DFT results

Task: estimate the DFT-r2SCAN result for NbRu2Al (Fm-3m) (+0.8% uniaxial strain along [001]).
Answer: atomic volume 14.6 Å3/atom
Experimentally, unstrained NbRu2Al (Fm-3m) has a volume of 14.43 Å³/atom (diffraction).